a Pourbaix diagram (r2SCAN+U, with tabulated energies of ions and oxides) run on Li2NiAlO4 [P-1], pH: 7 finished: Gibbs free energy relative to the stable Pourbaix phases at 1.23 V and pH 7 = 0.20 eV/atom, proportion of atoms other than O and H forming aqueous or gaseous species at 1.23 V and pH 7 = 75 %, volume of O-bearing solid corrosion products normalized to the volume of material consumed (pH 7, 1.23 V) = 0.7